Simulation summary

| compound | symmetry | case | theory | remark | result | observed |
|---|---|---|---|---|---|---|
| In5AlSb6 | #6 | - | HSE | - | theoretical band gap 0.6 eV | - |
| Ga2Sc3N5 | C2/m | +3% biaxial strain in the (010) plane, other dimensions held | HSE | - | theoretical lowest direct bandgap 2.760 eV | - |
| C11H17NO3 | #1 | +0.75% axial strain in the [001] direction | DD-r²SCANH | - | theoretical lowest direct bandgap 7.781 eV | - |
| ScSiO | R-3m | - | mBJ | - | absorption edge at α = 10 μm⁻¹ 1.696 eV; R(589 nm) 34.47 %; n at 589 nm 3.617; extinction coefficient at 589 nm 0.873; n at 193 nm 1.830; extinction coefficient at 193 nm 1.871 | - |
| calcium squarate | #141 | -0.8% axial strain in the [100] direction | GGA-PBEsol | - | average electron effective mass 2.13 mₑ | - |
| Al2In6P2Sb5As | #8 | - | r²SCAN | - | average electron effective mass 0.05 mₑ | - |
| ZrMo2SnSe8 | #10 | pressure: 1 GPa | v2-sregTM | - | N(E) within ~0.4 eV of EF 0.435 states/eV per atom | - |
| InScAl2N4 | #156 | same cell size and shape as InGaAl2N4 | GGA-PBEsol | - | frequency of the lowest Γ-point optical mode (negative values denote imaginary frequencies) 59.78 cm^-1; mean high-frequency relative permittivity 5.859; direction-averaged n(0) 2.420 | - |
| LuTi3C3 | #9 | - | AM05 | - | theoretical band gap 0.0 eV | - |
| NaClF6 | #166 | - | GGA-PBEsol | doubtful | average electron effective mass 1.60 mₑ | - |
| Pd8SbP2 | #12 | (100) biaxial strain, ε∥ = +1.5%, ε⊥ = 0 | HSE | - | theoretical band gap 0.0 eV | - |
| LaMoN3 | #40 | - | DD-r²SCANH | - | theoretical band gap 1.9 eV | - |
| MgInF5 | #71 | - | HSE | - | theoretical lowest direct bandgap 6.530 eV; median photon energy hν for optical transitions 16.12 eV | - |
| PbB2SnO6 | R-3 | - | GGA-PBEsol | - | C33 116.2 GPa; C44 40.50 GPa; Poisson's ratio (Voigt–Reuss–Hill average) 0.322; aggregate compressional wave velocity VP 5.466 km/s; transverse acoustic velocity vT in polycrystalline form 2.804 km/s; Debye temperature from elastic constants 407.2 K | - |
| LiCoC4O4 | #215 | pressure: 4 GPa | BLYP | - | theoretical band gap 4.2 eV | - |
| La2Co2PbGe3Si2 | Cm | - | LDA | doubtful: it includes the strain energy of another functional's geometry | energy relative to the C2 ordering -0.873 meV/atom | - |
| In2S2Te | #71 | same cell size and shape as Sc2S2Te | r²SCAN | - | theoretical band gap 0.0 eV | - |
| BaSrAu2S2Br2 | P4mm | - | HSE | - | theoretical band gap 0.0 eV | - |
| ReSTe | #186 | - | r²SCAN+rVV10 | - | average volume per atom 21 Å³/atom | ReSTe (F-43m): volume 21.19 Å³/atom (diffraction) |
| chalcopyrite AgGaS2 | I-42d | - | PET-OMAD-S (machine-learned potential) | - | average volume per atom 21 Å³/atom | volume 21.30 Å³/atom (diffraction) |
| titanium diselenide | #186 | +0.8% (0001) biaxial strain | r²SCAN+rVV10 | - | N(E) within ~0.2 eV of EF 0.259 states/eV per atom | - |
| WNi8 | #139 | +1.2% axial strain in the [100] direction | MEAM (force field) | - | average volume per atom 11 Å³/atom | - |
| HfSn2PtS8 | #156 | +2.4% (0001) biaxial strain | TM | - | absorption edge at α = 10 μm⁻¹ 1.866 eV; R(589 nm) 35.84 %; n at 589 nm 3.747; extinction coefficient at 589 nm 0.909; n at 193 nm 2.407; extinction coefficient at 193 nm 1.883 | - |
| MoAl8 | #139 | - | HISS | - | theoretical band gap 0.0 eV | - |